Computed values

formula, symmetry, system, functional, remark, result, experiment
BaPbAsI, "Pmm2, #25", -, PET-OMAD-S (machine-learned potential), -, cell volume per atom 48.5 Å³/atom, -
GdGaOSe₂, "Pca2₁, #29", -, PBE+U, -, unit cell dimension a 5.764 angstrom; unit-cell edge length b 12.57 angstrom; c-axis lattice parameter 5.787 angstrom, -
Ga₂AlSb₃, "I4̄m2, #119", -, r²SCAN, -, cell volume per atom 29.1 Å³/atom, -
Mg₃CdSe₄, "P4̄3m, #215", -, revPBE+D3(BJ), -, cell volume per atom 26.4 Å³/atom, -
Co₂₀Ga₃C₆, "Fm3̄m, #225", -, GGA-PBE, -, magnetic moment 0.54 μB/atom, -
PbZnS₂, "R3̄m, #166", -, GGA-PBE, -, formation enthalpy -0.47 eV/atom, -
CsPbClBr₂, "P4/mmm, #123", -, LAK, -, reciprocal of the direction-averaged inverse hole effective mass 0.234 m_e, -
cubic LuCu₅, -, "+2% biaxial strain in (001), no Poisson relaxation", GGA-PBEsol, -, average distance from each atom to its closest neighbor 2.583 angstrom; shortest Cu–neighbor distance in the first coordination shell 2.440 angstrom; maximum distance from Cu to its first-shell neighbors 3.024 angstrom, -
KAuS, "Cmcm, #63", -, GGA-PBEsol, -, reciprocal of the direction-averaged inverse hole effective mass 0.826 m_e, -
MnFe₂CoNi₂, "P2/m, #10", [010] axis strained uniaxially by +0.8%, GGA-PBE, -, magnetic moment 1.96 μB/atom, -
CaSi6N8, Imm2, -, GGA-PBE, -, effective mass of electrons 1.46 m_e, -
Ti₂MoCN₂, "P3m1, #156", -, GGA-PBE, -, computed energy gap 0.00 eV, -
InGaN2, P3m1, -, GGA-PBEsol, -, cell volume per atom 13.4 Å³/atom, -
PbMg₂SSe₂, "P3̄m1, #164", constrained to the PbCd₂SSe₂ lattice, HSEsol, -, computed energy gap 1.77 eV, -
YSc₂InN₄, "P2/m, #10", (001) plane strained biaxially by +3.6%, PET-OMAD-S (machine-learned potential), -, strain energy per atom 36.28 meV per atom; average of the two in-plane principal stresses (tension taken as positive) 12.65 GPa, -
MoReS₄, -, free-standing 2D crystal, PBE+SOC, -, electron work function 4.52 eV, -
HfSiO4, F-43m, "-2.25% biaxial strain in the (001) plane, other dimensions held", GGA-PBE, -, average distance from each atom to its closest neighbor 1.659 angstrom; shortest Hf–neighbor distance in the first coordination shell 1.907 angstrom; maximum distance from Hf to its first-shell neighbors 1.907 angstrom, -
trinickel aluminide, "P6̄m2, #187", -, GGA-PBEsol, -, cell volume per atom 11.2 Å³/atom, -
LuAgZnP2, P3m1, +1% uniaxial strain along [0001], GGA-PBEsol, -, mean strain normal to the load axis -0.258 %, -
ScGdO3, P3m1, -, GGA-PBEsol, -, computed energy gap 3.20 eV, -
YInN₂, "P4/mmm, #123", -, MACE-MPA-0 (machine-learned potential), -, "elastic stiffness constant C44 85.98 GPa; ν_VRH 0.244; speed of sound (longitudinal, polycrystalline) 6.272 km s⁻¹; aggregate shear-wave velocity VS 3.649 km s⁻¹; Debye characteristic temperature from elastic data 500.0 K", -
Mg₂AgCd, "Fm3̄m, #225", [111] axis strained uniaxially by +2%, LDA, -, computed energy gap 0.00 eV, -
indium(II) telluride, "P6₃/mmc, #194", -, PBEsol+D3(BJ), -, lowest optical phonon frequency at Γ (imaginary shown as negative) 16.18 cm-1, -
LaAlPAs, "Pmm2, #25", constrained to the InAlPAs lattice, GGA-PBEsol, -, average distance from each atom to its closest neighbor 2.477 angstrom; average nearest-neighbor distance at the 4-coordinate La site 2.723 angstrom, -
Si4C3Ge, Amm2, +0.8% uniaxial strain along [010], AM05, -, DOS near EF (about ±0.2 eV) 0.102 states/eV per atom, -
rocksalt sodium fluoride, -, -, GW (G0W0 from PBE), -, computed smallest valence-to-conduction band gap at the same k-point 10.36 eV, band gap 11.5 eV
CoZnCr₄O₈, "F4̄3m, #216", -, LDA, doubtful: it includes the strain energy of another functional's geometry, formation enthalpy -1.85 eV/atom, -
LaZn₂, "P6/mmm, #191", -, SCAN, doubtful: it includes the strain energy of another functional's geometry, formation enthalpy -0.39 eV/atom, "LaZn2 (Imma): formation enthalpy -101 kJ/mol (give or take 0.061, at 298 K, by solution calorimetry in tin)"
MoSSe, -, "free-standing 2D crystal, uniaxial strain εyy = +1.5%, y in-plane and ⊥ shortest lattice vector", GGA-PBE, -, reciprocal of the direction-averaged inverse hole effective mass 3.625 m_e; strain energy per atom 2.292 meV per atom; uniaxial stress (tension positive) 1.635 N/m, -
Zr5C3Si2, R-3m, at 12 GPa, r²SCAN, -, cell volume per atom 14.7 Å³/atom, -
MnFe₃, "P4/mmm, #123", -, GGA-PBE, -, cell volume per atom 11.3 Å³/atom, -
HfMo₂N₃, "Cm, #8", -, SCAN, doubtful: it includes the strain energy of another functional's geometry, energy measured from that of the C2/m ordering with an unlike-pair fraction of 33% -36.49 meV per atom, -